PBEsol run on trigonal InSnAu2 (space group P3m1) (remark: without LO-TO splitting) finished: highest Γ-point phonon frequency = 138 cm^-1
r2SCAN run on tetragonal W2Mo (space group I4/mmm) (remark: without LO-TO splitting) finished: highest Γ-point phonon frequency = 257 cm^-1
PET-OMAD-S (machine-learned potential) run on trigonal ordered Hg0.5Zn0.5Se (space group P3m1) (remark: without LO-TO splitting) finished: highest Γ-point phonon frequency = 207 cm^-1
PBEsol run on zinc-blende cadmium monosulfide (space group F-43m), +4.5% biaxial strain in the (001) plane, other dimensions held (remark: without LO-TO splitting) finished: highest Γ-point phonon frequency = 198 cm^-1; vs measured: CdS (F-43m): highest zone-centre phonon 246 cm⁻¹ (film, 4.1 nm, 100 K, in situ resonant Raman)